Calculated properties

| formula | space group | theory | V/N [A^3/atom] | observed |
|---|---|---|---|---|
| Nb4GaC2As | P-6m2 | PET-OMAD-S (machine-learned potential) | 14.2 | - |
| trigonal Co₅Ir₂Ni₃ | P3m1 | PET-OMat-S (machine-learned potential) | 11.9 | - |
| rhombohedral GaB₄N₃P₂ | R3m | PET-MAD-S 1.6 (machine-learned potential) | 9.3 | - |
| simple cubic arsenic | - | HSE06+D3(BJ) | 18.5 | As (R-3m): volume = 21.33 Å³/atom (78 K, diffraction) |